RPA run on L12 Rh₃Th, r2SCAN-optimized structure finished: enthalpy of formation = -0.63 eV/atom; vs observed: formation enthalpy -241 kJ/mol (high-temperature direct synthesis calorimetry)
MS2 run on FeGe2 [I4/mcm] finished: enthalpy of formation = -0.12 eV/atom
BLYP run on NaBH4 [P42/nmc] finished: enthalpy of formation = -0.38 eV/atom; vs observed: NaBH4 (Fm-3m): formation enthalpy -188.6 kJ/mol (298 K)
DFT-PBEsol run on rhombohedral B₆P [R3̄m] finished: enthalpy of formation = -0.29 eV/atom; vs observed: formation enthalpy -0.19204 eV/atom (298 K, from white phosphorus; uncertainty up to 25 kcal/mol; assumed Debye temperature used, vapour equilibrium)